Calculated properties

Ba2BO3Br (No. 164)
functional: optB88-vdW
remark: doubtful: it includes the strain energy of another functional's geometry
E_f: -3.03 eV/atom

Ti2SiC (No. 123)
functional: PBEsol
electronic density of states near the Fermi level (within about 0.4 eV): 0.260 states/eV per atom
highest zone-center phonon frequency of the computed cell: 548.5 cm⁻¹

NaLa2TaO6 (P21/c), +0.75% shear strain between [010] and [100]
functional: r²SCAN
E_strained − E_unstrained: 0.137 meV per atom
shear stress: 0.422 GPa

Nb2CSb MAX phase
functional: HSE06
remark: without LO-TO splitting
ω_max(Γ): 617 cm⁻¹

NbAs2 (niobium diarsenide) (No. 12)
functional: r²SCAN
remark: without LO-TO splitting
ω_max(Γ): 289 cm⁻¹
measured: highest zone-centre phonon 300 cm⁻¹ (monoclinic, single crystal, 10 K, polarized Raman scattering)

AsAt3 (No. 148), pressurized to 1.5 GPa
functional: rVV10
V/N: 37.9 Å³ per atom

Sr4PoS3 (Pm-3m)
functional: PBEsol
bulk modulus K: 45 GPa

stannite Cu2CdSiTe4, (001)-plane biaxial strain: +1.5%, cell clamped out of plane
functional: B3LYP+SOC
lowest zone-center optical phonon frequency (negative if imaginary): 48.83 cm⁻¹

Fr2K6Te3Se (No. 42)
functional: MN15-L
electron band mass: 0.31 m_0

Zn2SbBr (I-42d)
functional: r²SCAN
remark: without LO-TO splitting
ω_max(Γ): 244 cm⁻¹

CsCl-type cobalt monosilicide (No. 221), sheared by +4.5% between the [001] and [110] axes
functional: LDA
magnetization M: 0.08 μB per atom

intermetallic LaZn2Al2 (No. 123), lattice parameters set to SrZn2Al2 values
functional: PBEsol
ρλ figure of merit for c-axis transport: 24.70 10⁻¹⁶ Ω m²

Sc3MgAg2 (P4/mmm)
functional: AM05
electronic density of states near the Fermi level (within about 0.2 eV): 1.029 states/eV per atom

intermetallic NbWMoMn (No. 44)
functional: r²SCAN
V/N: 15.0 Å³ per atom

chalcostibite CuSbS2 (Pnma)
functional: r2SCAN+D3(BJ)-ATM
V/N: 20.6 Å³ per atom
measured: volume 20.70 Å³/atom (diffraction)

intermetallic MgPt2In (No. 25)
functional: r²SCAN
remark: without LO-TO splitting
ω_max(Γ): 248 cm⁻¹

intermetallic MnFeCoSn (No. 47), lattice parameters set to MnCoRuSn values
functional: WC
electronic density of states near the Fermi level (within about 0.2 eV): 1.241 states/eV per atom
average Fermi velocity: 1.929 10⁵ m/s
spin polarization around the Fermi energy: -14.64 %
largest atomic spin magnetic moment: 2.995 μB

magnesium mercury oxide (Mg2HgO3) (No. 15)
functional: MVS
electron band mass: 0.25 m_0

lithium scandium nickel silicide (LiScNiSi) (No. 216), +2.4% isotropic strain within the (001) plane
functional: HSE06
calculated smallest direct gap: 1.272 eV
E_strained − E_unstrained: 9.884 meV per atom
average in-plane stress (tensile positive): 4.862 GPa

calcium magnesium tin oxide (CaMgSn2O6) (No. 44)
functional: PBEsol
remark: without LO-TO splitting
ω_max(Γ): 717 cm⁻¹

4H-zinc(II) sulfide (No. 186), under uniaxial strain of -0.5% in the [0001] direction
functional: HSE06
V/N: 20.0 Å³ per atom
measured: unstrained ZnS (4-layer polytype, P63mc): volume 19.81 Å³/atom (diffraction)

thallium aluminum phosphide (TlAl3P4) (No. 156)
functional: B1WC
calculated smallest direct gap: 1.955 eV

intermetallic Hf3Pb (No. 221)
functional: HISS
V/N: 22.3 Å³ per atom

platinum boride (Pt2B) (No. 123)
functional: LDA
E_f: -0.09 eV/atom